Calculated properties

formula & symmetry & system & theory & remark & result & measured \\
\hline
GeBiSbTe4 & I-4m2 & under 0.5 GPa pressure & r2SCAN meta-GGA & - & volume per atom 32.2 Å³ per atom & - \\
RbNaSeO4 & P-3m1 & - & HSE06@PBE & - & calculated band gap 5.58 eV & - \\
Fe2Co3Pt3 & Fmmm & - & EAM (force field) & without LO-TO splitting & highest Γ-point phonon frequency 257 cm-1 & - \\
MnCo & Pm-3m & +1.5% biaxial strain in the (111) plane & PET-OMat-S (machine-learned potential) & - & elastic strain energy 5.631 meV per atom; avg. in-plane stress (+ = tension) 5.149 GPa & - \\
Al3InP4 & P-43m & - & DFT (PBEsol) & without LO-TO splitting & highest Γ-point phonon frequency 424 cm-1 & - \\
Cu3Au5 & I4/mmm & - & r2SCAN meta-GGA & - & volume per atom 15.7 Å³ per atom & - \\
HfPtS4 & P2/m & under biaxial strain of -3.6% in the (100) plane & rev-vdW-DF2 & - & volume per atom 19.5 Å³ per atom & - \\
Ta3Re7 & P3m1 & using the Mo3Re7 cell parameters & DFT (PBEsol) & doubtful: the average over energy may be far from the value at the Fermi level itself, and can even change the other way & density of electronic states g(E) within roughly 0.2 eV on either side of the Fermi level 0.965 states/eV per atom & - \\
TiMo2SiC4 & P3m1 & P3m1 ordering, 10% unlike pairs & r2SCAN meta-GGA & - & formation energy 0.11 eV atom⁻¹ & - \\
CdHgS2 & P3m1 & P3m1 order with 17% unlike pairs & DFT (PBE) & - & calculated band gap 0.17 eV & - \\
CrN & P-6m2 & - & DFT (PBE) & - & density ρ 6.784 g/cc; average distance from each atom to its closest neighbor 2.020 angstrom; lattice parameter a 2.681 angstrom; c-axis lattice parameter 2.596 angstrom; mean distance between the chromium site and the 6 closest atoms 2.020 angstrom & CrN (NaCl type, Fm-3m): density 6.1 g/cm³ (X-ray density, X-ray powder diffraction) \\
anatase TiO2 & - & - & DFT (PBEsol) & - & volume per atom 11.3 Å³ per atom & volume 11.36 Å³/atom (diffraction) \\
Hf2CN & C2/m & C2/m order & r2SCAN meta-GGA & - & calculated band gap 0.00 eV & - \\
Ga3AlB2N6 & Cm & under 2.5 GPa pressure & DFT-LDA & - & volume per atom 11.2 Å³ per atom & - \\
Y2NBr3 & Ibam & at 3 GPa & DFT (PBEsol) & - & electron effective mass m* 0.96 m_0 & - \\
Sr5Zr3Si8 & C2 & - & SCAN & - & calculated band gap 0.00 eV & - \\
rock-salt VN & - & - & MS2 & - & volume per atom 8.6 Å³ per atom & volume 8.82 Å³/atom (293 K, diffraction) \\
MnF2 & P42/mnm & using the FeF2 cell parameters & DFT (PBEsol) & - & highest spin moment of any atom 4.382 Bohr magnetons & unstrained MnF2 (P42/mnm): ordered moment 5.04 μB (for Mn, the spin part alone, by magnetic x-ray diffraction) \\
Na2La2Si3O10 & I4/mmm & - & SevenNet-l3i5+D3(BJ) (machine-learned potential) & - & G_VRH 68.59 GPa; modulus of elasticity (Hill average) 164.1 GPa; elastic stiffness coefficient c11 164.0 GPa; elastic stiffness coefficient c12 95.89 GPa; elastic stiffness coefficient c13 33.69 GPa; elastic stiffness coefficient c33 164.6 GPa & - \\
Bi2Te3-type In2Te3 & R-3m & using the Sb2Te3 cell parameters & r2SCAN+D3(BJ) & - & average distance from each atom to its closest neighbor 2.941 angstrom; mean distance between the indium site and the 6 closest atoms 3.029 angstrom & - \\
Ti2ZrTa2Si5 & R3m & - & PET-OMAD-S (machine-learned potential) & - & G_VRH 45.51 GPa; modulus of elasticity (Hill average) 122.4 GPa; elastic stiffness coefficient c11 198.1 GPa; elastic stiffness coefficient c12 82.20 GPa; elastic stiffness coefficient c13 119.0 GPa; elastic stiffness coefficient c33 145.6 GPa & - \\
defect chalcopyrite CdGa2Te4 & I-4 & - & DFT-LDA & - & direction-averaged hole mass mh (harmonic mean) 0.192 m_0 & - \\
KAlO2 & Fd-3m & - & DFT (PBE) & doubtful: it includes the strain energy of another functional's geometry & formation energy -2.51 eV atom⁻¹ & KAlO2 (Pbca): formation enthalpy -1141 kJ/mol, or -2.956 eV/atom (298 K) \\
PdNiSi2 & Pmn21 & ε_[010] = -1.5%, uniaxial & SevenNet-0 (machine-learned potential) & doubtful: it relaxed to a cell whose proportions differ from the given one's by over 8% & elastic strain energy 0.874 meV per atom; uniaxial stress (+ tensile, − compressive) -1.355 GPa & - \\